First-principles data

| Compound | Symmetry | System | Functional | Result | observed |
|---|---|---|---|---|---|
| B2 MgAg | - | - | PET-MAD-S 1.6 (machine-learned potential) | volume 18 Å³ per atom | volume = 18.00 Å³/atom (diffraction) |
| barium trisulfide | P$\bar{4}$2$_1$m | -3% equibiaxial strain in (110), other strain components zero | PBEsol | energy relative to the unstrained cell 15.54 meV/atom; mean in-plane stress, positive in tension -3.689 GPa | - |